Simulation summary

We ran PET-MAD-S 1.6 (machine-learned potential) on VTi₃Si₄ in Pm and found that its polycrystalline shear modulus in the Voigt-Reuss-Hill approximation is 101.5 GPa, its Hill-averaged Young's modulus is 247.7 GPa, its polycrystalline Poisson's ratio ν (Hill average) is 0.221, its isotropic aggregate V_P is 7.971 km s⁻¹, its S-wave velocity of the polycrystalline material is 4.772 km s⁻¹ and its Debye temperature from elastic constants is 647.7 K.
We ran DFT-PBEsol on KInSn in F-43m and found that its polycrystalline shear modulus in the Voigt-Reuss-Hill approximation is 14.68 GPa, its Hill-averaged Young's modulus is 37.04 GPa, its stiffness matrix element C11 is 52.63 GPa, its stiffness matrix element C12 is 12.56 GPa, its stiffness matrix element C44 is 11.90 GPa and its polycrystalline Poisson's ratio ν (Hill average) is 0.262.
We ran DFT-PBEsol on ordered Mg₀.₇₅Zn₀.₂₅O in Pm-3m and found that its polycrystalline shear modulus in the Voigt-Reuss-Hill approximation is 110.2 GPa, its Hill-averaged Young's modulus is 270.5 GPa, its ΔE (vs. R-3m phase) is -4.59 meV/atom, its polycrystalline Poisson's ratio ν (Hill average) is 0.227 and its isotropic aggregate V_P is 8.387 km s⁻¹.
When MoAl in Cmmm is calculated with MACE-MPA-0 (machine-learned potential), the polycrystalline shear modulus in the Voigt-Reuss-Hill approximation is 72.61 GPa, the Hill-averaged Young's modulus is 194.2 GPa, the polycrystalline Poisson's ratio ν (Hill average) is 0.338, the isotropic aggregate V_P is 6.659 km s⁻¹, the S-wave velocity of the polycrystalline material is 3.298 km s⁻¹ and the Debye temperature from elastic constants is 444.0 K.
We ran PET-OMat-S (machine-learned potential) on WVN₂ in Pmma and found that its polycrystalline shear modulus in the Voigt-Reuss-Hill approximation is 229.7 GPa, its Hill-averaged Young's modulus is 562.2 GPa, its polycrystalline Poisson's ratio ν (Hill average) is 0.224, its isotropic aggregate V_P is 7.514 km s⁻¹, its S-wave velocity of the polycrystalline material is 4.481 km s⁻¹ and its Debye temperature from elastic constants is 696.3 K.
We ran PET-MAD-S 1.6 (machine-learned potential) on Ga2AlAs2Sb in P3m1 and found that its polycrystalline shear modulus in the Voigt-Reuss-Hill approximation is 36.79 GPa, its Hill-averaged Young's modulus is 91.75 GPa, its stiffness matrix element C11 is 114.2 GPa, its stiffness matrix element C12 is 35.70 GPa, its stiffness matrix element C13 is 29.54 GPa and its stiffness matrix element C33 is 126.2 GPa.
When ordered In₀.₅Ga₀.₅As in P3m1 is calculated with DFT-PBE (remark: doubtful), the polycrystalline shear modulus in the Voigt-Reuss-Hill approximation is 28.32 GPa, the Hill-averaged Young's modulus is 72.05 GPa, the stiffness matrix element C11 is 90.49 GPa, the stiffness matrix element C12 is 39.01 GPa, the stiffness matrix element C13 is 24.89 GPa and the stiffness matrix element C33 is 116.0 GPa.
When IrCo₂NiSi₈ in R3m is calculated with PET-OMat-S (machine-learned potential), the polycrystalline shear modulus in the Voigt-Reuss-Hill approximation is 47.97 GPa, the Hill-averaged Young's modulus is 129.8 GPa, the stiffness matrix element C11 is 206.5 GPa, the stiffness matrix element C12 is 105.2 GPa, the stiffness matrix element C13 is 119.5 GPa and the stiffness matrix element C33 is 226.3 GPa.
We ran DFT-PBE on WO3 in Pm-3m and found that its polycrystalline shear modulus in the Voigt-Reuss-Hill approximation is 129.6 GPa, its Hill-averaged Young's modulus is 328.2 GPa, its ΔE (vs. P6/mmm phase) is -1.92 meV/atom, its polycrystalline Poisson's ratio ν (Hill average) is 0.267 and its isotropic aggregate V_P is 7.644 km s⁻¹.
When ordered Cd₀.₅Zn₀.₅Te in P3m1 is calculated with PET-OMAD-S (machine-learned potential), the polycrystalline shear modulus in the Voigt-Reuss-Hill approximation is 17.27 GPa, the Hill-averaged Young's modulus is 45.68 GPa, the stiffness matrix element C11 is 64.53 GPa, the stiffness matrix element C12 is 33.58 GPa, the stiffness matrix element C13 is 26.45 GPa and the stiffness matrix element C33 is 85.59 GPa.
When HfWSi4 in Amm2 is calculated with PET-OMat-S (machine-learned potential), the polycrystalline shear modulus in the Voigt-Reuss-Hill approximation is 58.22 GPa, the Hill-averaged Young's modulus is 154.8 GPa, the polycrystalline Poisson's ratio ν (Hill average) is 0.329, the isotropic aggregate V_P is 5.147 km s⁻¹, the S-wave velocity of the polycrystalline material is 2.597 km s⁻¹ and the Debye temperature from elastic constants is 349.8 K.
We ran DFT-PBE on yttrium(III) oxide in P2₁/m and found that its polycrystalline shear modulus in the Voigt-Reuss-Hill approximation is 39.10 GPa, its Hill-averaged Young's modulus is 107.1 GPa, its ΔE (vs. Ia-3 phase) is 90.80 meV/atom, its polycrystalline Poisson's ratio ν (Hill average) is 0.369 and its isotropic aggregate V_P is 5.916 km s⁻¹. In experiments on Y2O3 (Ia-3), the shear modulus is 67 GPa, the Young's modulus is 170 GPa (ceramic), the Poisson's ratio is 0.298 (293 K) and the longitudinal speed of sound is 6.876 km/s (polycrystal, 99.99% dense, ultrasonic pulse-echo).
We ran MACE-MPA-0 (machine-learned potential) on Li₄CaN₂ in I4₁/amd and found that its polycrystalline shear modulus in the Voigt-Reuss-Hill approximation is 35.55 GPa, its Hill-averaged Young's modulus is 89.23 GPa, its stiffness matrix element C11 is 132.4 GPa, its stiffness matrix element C12 is 15.49 GPa, its stiffness matrix element C13 is 30.32 GPa and its stiffness matrix element C33 is 129.8 GPa.
When Ga₃NPAs in P3m1 is calculated with PET-OMAD-S (machine-learned potential), the polycrystalline shear modulus in the Voigt-Reuss-Hill approximation is 42.38 GPa, the Hill-averaged Young's modulus is 109.7 GPa, the stiffness matrix element C11 is 142.4 GPa, the stiffness matrix element C12 is 61.07 GPa, the stiffness matrix element C13 is 50.44 GPa and the stiffness matrix element C33 is 192.0 GPa.
We ran PET-OMat-S (machine-learned potential) on Pt₂Ga in P-62m and found that its polycrystalline shear modulus in the Voigt-Reuss-Hill approximation is 34.51 GPa, its Hill-averaged Young's modulus is 97.76 GPa, its stiffness matrix element C11 is 239.9 GPa, its stiffness matrix element C12 is 202.4 GPa, its stiffness matrix element C13 is 160.3 GPa and its stiffness matrix element C33 is 236.3 GPa.
We ran PET-MAD-S 1.6 (machine-learned potential) on CuAu-ordered Ga2AsSb in P-4m2 and found that its polycrystalline shear modulus in the Voigt-Reuss-Hill approximation is 35.05 GPa, its Hill-averaged Young's modulus is 87.00 GPa, its stiffness matrix element C11 is 109.2 GPa, its stiffness matrix element C12 is 18.96 GPa, its stiffness matrix element C13 is 39.98 GPa and its stiffness matrix element C33 is 87.87 GPa.
We ran DFT-PBEsol on SrCu₂S₂ in I4/mmm (using the BaCu₂S₂ cell parameters) and found that its polycrystalline shear modulus in the Voigt-Reuss-Hill approximation is 18.49 GPa, its Hill-averaged Young's modulus is 50.21 GPa, its stiffness matrix element C11 is 126.4 GPa, its stiffness matrix element C12 is 10.44 GPa and its stiffness matrix element C13 is 36.44 GPa.
When beta-Si3N4 in P63/m (started as P63/m) is calculated with DFT-PBE, the polycrystalline shear modulus in the Voigt-Reuss-Hill approximation is 120.6 GPa, the Hill-averaged Young's modulus is 308.8 GPa, the stiffness matrix element C11 is 404.0 GPa, the stiffness matrix element C12 is 181.7 GPa and the stiffness matrix element C13 is 104.6 GPa. Measurements on it find a shear modulus of 123 GPa (β), a Young's modulus of 300 GPa (ceramic, hot-pressed tool material), a C11 of 433 GPa (β, single crystal), a C12 of 195 GPa (β, single crystal) and a C13 of 120 GPa (β, whiskers).
When Sc₄Ir₇Co in C2/m is calculated with MACE-MPA-0 (machine-learned potential), the polycrystalline shear modulus in the Voigt-Reuss-Hill approximation is 76.98 GPa and the Hill-averaged Young's modulus is 206.0 GPa.
We ran PET-MAD-S 1.6 (machine-learned potential) on WTiRu2O8 in P2/m and found that its polycrystalline shear modulus in the Voigt-Reuss-Hill approximation is 94.09 GPa, its Hill-averaged Young's modulus is 247.3 GPa, its polycrystalline Poisson's ratio ν (Hill average) is 0.314, its isotropic aggregate V_P is 6.919 km s⁻¹, its S-wave velocity of the polycrystalline material is 3.602 km s⁻¹ and its Debye temperature from elastic constants is 544.2 K.
We ran RPBE on CdHg2Se3 in Imm2 (remark: doubtful) and found that its polycrystalline shear modulus in the Voigt-Reuss-Hill approximation is 14.53 GPa, its Hill-averaged Young's modulus is 39.49 GPa, its polycrystalline Poisson's ratio ν (Hill average) is 0.359, its isotropic aggregate V_P is 3.136 km s⁻¹, its S-wave velocity of the polycrystalline material is 1.472 km s⁻¹ and its Debye temperature from elastic constants is 157.1 K.
When Sr2ZrHfO6 in C2/m is calculated with SevenNet-0 (machine-learned potential), the polycrystalline shear modulus in the Voigt-Reuss-Hill approximation is 82.25 GPa, the Hill-averaged Young's modulus is 210.0 GPa, the polycrystalline Poisson's ratio ν (Hill average) is 0.276, the isotropic aggregate V_P is 6.475 km s⁻¹, the S-wave velocity of the polycrystalline material is 3.600 km s⁻¹ and the Debye temperature from elastic constants is 493.4 K.
When ordered GeS₀.₅Se₀.₅ in R-3m is calculated with DFT-PBEsol, the polycrystalline shear modulus in the Voigt-Reuss-Hill approximation is 51.37 GPa, the Hill-averaged Young's modulus is 123.4 GPa, the stiffness matrix element C11 is 133.5 GPa, the stiffness matrix element C12 is 28.11 GPa, the stiffness matrix element C13 is 45.84 GPa and the stiffness matrix element C33 is 113.2 GPa.
When TaTiC2 in P4/mmm is calculated with PET-OMat-S (machine-learned potential), the polycrystalline shear modulus in the Voigt-Reuss-Hill approximation is 187.1 GPa, the Hill-averaged Young's modulus is 459.3 GPa, the stiffness matrix element C11 is 524.1 GPa, the stiffness matrix element C12 is 192.9 GPa, the stiffness matrix element C13 is 123.5 GPa and the stiffness matrix element C33 is 601.1 GPa.